With r2SCAN+rVV10, we obtain for ZnGeTe5 (I-4) a mean atomic volume of 31 A^3/atom. Calculations on RbHgScTe₃ (Cmcm) with DFT-r2SCAN yield a mean atomic volume of 34 A^3/atom. With DFT-r2SCAN, we obtain for La₂S (R3̄m) a mean atomic volume of 33 A^3/atom. With DFT-r2SCAN, we obtain for barium zirconium borate (BaZr(BO₃)₂) (R3̄) a mean atomic volume of 13 A^3/atom. Measurements on BaZr(BO3)2 (R3c) find a volume of 13.07 Å³/atom (diffraction). With DFT-r2SCAN, we obtain for Nb3Sb (Pm-3n) a mean atomic volume of 18 A^3/atom. As measured, it has a volume of 18.24 Å³/atom (diffraction). With DFT-r2SCAN, we obtain for NbNiP₂ (P6₃/mmc) a mean atomic volume of 15 A^3/atom. In the lab, NbNiP2 (Pnma) shows a volume of 13.78 Å³/atom (diffraction). Calculations on digold sulfide (Au₂S) (Pn3̄m) with r2SCAN+rVV10 yield a mean atomic volume of 24 A^3/atom. Measurements on it find a volume of 21.09 Å³/atom (diffraction). With DFT-r2SCAN, we obtain for Sr₄OI₃Br₃ (P6₃mc) a mean atomic volume of 33 A^3/atom. With DFT-r2SCAN, we obtain for Y₂Ni₂In (Cmmm) a mean atomic volume of 20 A^3/atom. With r2SCAN+rVV10, we obtain for PbFCl-type calcium hydride bromide a mean atomic volume of 19 A^3/atom. Experimentally, it has a volume of 19.62 Å³/atom (diffraction). Calculations on LiAgO (P6̄m2) with DFT-r2SCAN yield a mean atomic volume of 13 A^3/atom. Calculations on CsV₃O₆(SeO₃)(TeO₃) (P6₃) with DFT-r2SCAN yield a mean atomic volume of 14 A^3/atom. With DFT-r2SCAN, we obtain for PrPd₂In (Fm3̄m) a mean atomic volume of 21 A^3/atom. Calculations on Ti₄CO₂N (R3̄m) with DFT-r2SCAN yield a mean atomic volume of 10 A^3/atom. With DFT-r2SCAN, we obtain for LiGaO2 (Pna21) a mean atomic volume of 11 A^3/atom. When it is measured, the volume is 10.75 Å³/atom (diffraction). With DFT-PBE, we obtain for Ac₂Cu (R3̄m) a mean atomic volume of 36 A^3/atom.